At the BEEF-vdW level, HfTa3CN3 [Pm-3m] shows a density of states within about 0.2 eV of the Fermi level of 0.411 states/eV per atom. According to r2SCAN, NaLi2BrI2 [I4/mmm] has a calculated smallest direct gap of 4.849 eV. According to HSE06, Ag3RbSe2 [P-3m1, #164] (with the lattice vectors of CsAg3Se2) has a calculated band gap of 2.72 eV. According to HISS, GaTlLa4Mg2N2 [I4/mmm, #139] has a calculated band gap of 0.00 eV. At the r2SCAN level, Ti4ZnCoN2 [Amm2] (-1.2% biaxial strain in the (010) plane) shows a density of states within about 0.2 eV of the Fermi level of 0.554 states/eV per atom, an energy relative to the unstrained cell of 4.755 meV/atom and a mean in-plane stress, positive in tension of -5.434 GPa. At the PET-OMAD-S+D3(BJ) (machine-learned potential) level, Janus SnSSe [P3m1] (+1% uniaxial strain along [11-20]) (remark: doubtful: it relaxed to a cell whose proportions differ from the given one's by over 8%) shows an energy relative to the unstrained cell of 0.640 meV/atom and a uniaxial stress, positive in tension of 0.895 GPa. According to r2SCAN, strontium orthovanadate [R-3m, #166] (+1.5% equibiaxial strain in (10-10)) has a strain normal to the (10-10) plane of -1.414 %. According to PET-OMat-S (machine-learned potential), Zr2VSe5S [Cm, #8] (remark: doubtful: it includes the strain energy of another functional's geometry) has a formation energy of -1.11 eV/atom. At the r2SCAN+rVV10 level, CdCu2SiSSe3 [Cm, #8] (uniaxial [100] strain of -0.8%) shows a volume of 21.2 Å³/atom. According to HSE06, ordered Sc0.2Al0.8N [I-4m2, #119] has a calculated smallest direct gap of 3.828 eV. In the lab, Sc0.2Al0.8N (wurtzite, P63mc) shows a band gap of 5.4 eV (film, optical absorption). According to MS2, RuRh2 [Immm] has a density of states within about 0.2 eV of the Fermi level of 0.895 states/eV per atom and a mean Fermi velocity of 5.084 10⁵ m/s. According to LDA, Nb4SiC2P [P-6m2] has a density of states within about 0.2 eV of the Fermi level of 0.348 states/eV per atom. At the PET-OMat-S (machine-learned potential) level, TaZrLa2Ge2 [Immm, #71] shows a lowest optical phonon at the zone centre (negative if imaginary) of 71.48 cm⁻¹. According to LDA, gallium tantalate [Cmmm, #65] (remark: without LO-TO splitting) has a highest zone-center phonon frequency of 843 cm-1. At the PET-OMat-S+D3(BJ) (machine-learned potential) level, scandium iodide [R-3, #148] (+1.5% equibiaxial strain in (0001)) (remark: without LO-TO splitting) shows a highest zone-center phonon frequency of 246 cm-1. At the r2SCAN+rVV10 level, AuAg3Ca2 [R-3m, #166] (with the lattice vectors of Ca2Pd3Au) shows a calculated band gap of 0.00 eV. According to PBEsol, HfCa4Ba2O8 [I4/mmm, #139] has a mean electron effective mass of 0.68 m_e. At the OFR2 level, PtIrMo [I4mm, #107] shows a density of states within about 0.2 eV of the Fermi level of 0.740 states/eV per atom and a mean Fermi velocity of 5.087 10⁵ m/s. According to HSE06, HgCa2I4 [R-3m, #166] has a calculated band gap of 3.96 eV. According to r2SCAN, beta-bismuth tetratitanate (remark: without LO-TO splitting) has a highest zone-center phonon frequency of 897 cm-1. According to PBEsol, Cu2CoPbO4 [P4/mmm, #123] has a lowest optical phonon at the zone centre (negative if imaginary) of 31.68 cm⁻¹. At the HSE06 level, Zr3TiTa4Si4 [I4mm] shows a density of states within about 0.4 eV of the Fermi level of 0.327 states/eV per atom, a highest zone-centre vibration of the computed cell of 377.9 cm⁻¹ and an energy of mixing from ZrTaSi and TiTaSi in the P4/nmm structure of 13.48 meV/atom. According to PET-MAD-S 1.6 (machine-learned potential), ZnBeSi2Sb4 [I-4, #82] has a formation energy of 0.01 eV/atom. At the PBEsol+DMFT level, Pd2NbP2 [P-3m1, #164] shows a calculated band gap of 0.00 eV.